Computed values

BN (Fmm2), +1.2% biaxial strain in the (010) plane by rev-vdW-DF2 (remark: without LO-TO splitting) -> highest-frequency Γ mode without LO–TO splitting 1277 cm-1 [experiment: unstrained BN (hexagonal, AA' stacking, P63/mmc): highest zone-centre phonon = 1367 cm⁻¹ (infrared spectroscopy)]
Ba2AlTaO6 (P4/mmm) by HSE06@PBE -> calculated lowest direct band-gap energy E_dir 3.200 eV
Ta4Nb3C7 (R-3m), -1.5% biaxial strain in the (0001) plane by DFT-PBEsol -> calculated VBM–CBM gap 0.00 eV
CaPbRu2O6 (Imm2) by MACE-MPA-0 (machine-learned potential) -> Hill-averaged shear modulus GH 44.73 GPa, polycrystalline Young's modulus (Hill) 122.5 GPa, Poisson's ratio (Voigt–Reuss–Hill average) 0.370, longitudinal wave speed cL in a polycrystal 5.430 km s⁻¹, aggregate shear-wave velocity VS 2.469 km s⁻¹, Debye temperature from elastic constants 358.6 K
Zr3VTi4Si8 (Pmm2) by MACE-MPA-0 (machine-learned potential) -> formation energy per atom -0.50 eV/atom
In3Ga3N4Sb2 (P3m1) by rVV10 -> unit-cell parameter a 3.309 angstrom, c 23.75 angstrom, crystallographic density Dx 6.293 g cm⁻³, avg. NN distance rNN 2.277 angstrom
HfZr2TiO8 (P2) by DFT-PBEsol -> unit-cell parameter a 5.561 angstrom, cell length b 5.570 angstrom, c 5.875 angstrom, crystallographic density Dx 5.551 g cm⁻³, avg. NN distance rNN 2.002 angstrom, conventional-cell β 118.1 °
Pb2SnTiO6 (P21/c) by DFT-PBEsol (remark: doubtful) -> electron effective mass m* 0.70 m0
PtNiSi2 (P2_1/m), Pm site ordering, fraction of unlike pairs = 50% by DFT (r2SCAN) (remark: doubtful: it includes the strain energy of another functional's geometry) -> ΔE vs. Pmc21 order -7.376 meV/atom
CuTiN2 (P6_3/mmc) by DFT-PBEsol (remark: doubtful) -> N(E) within ~0.2 eV of EF 0.721 states/eV per atom
NiW (Pmm2), -1% biaxial strain in the (001) plane by DFT-PBEsol -> unit-cell parameter a 2.607 angstrom, cell length b 3.659 angstrom, c 8.164 angstrom, crystallographic density Dx 15.51 g cm⁻³, avg. NN distance rNN 2.547 angstrom, shortest Ni nearest-neighbour distance 2.504 angstrom
SiGe3N4O2 (P1), -0.8% strain applied along the [010] axis by PBE0@PBE -> calculated VBM–CBM gap 5.35 eV
PbGe5C2 (P3m1) by SCAN (remark: doubtful: the k-mesh, or the interpolation on it, may be too coarse) -> N(E) within ~0.2 eV of EF 0.201 states/eV per atom
InB2N2P (P3m1) by DFT (r2SCAN) -> calculated VBM–CBM gap 0.00 eV
cubic KCrF3, at 4 gigapascals by DFT (LDA) -> N(E) within ~0.2 eV of EF 0.174 states/eV per atom, spin polarization near the Fermi level 100 %, largest on-site spin moment 3.712 μB [experiment: KCrF3 (monoclinic perovskite (I112/m), C2/m) at ambient pressure: ordered moment = 3.34 μB (for Cr, 10 K, neutron powder diffraction)]
FeNiB2 (Pmn21), +2.4% biaxial strain in the (001) plane, other dimensions held by DFT-PBE -> strain energy Es 16.93 meV/atom, average in-plane stress (σxx + σyy)/2 (tensile > 0) 13.53 GPa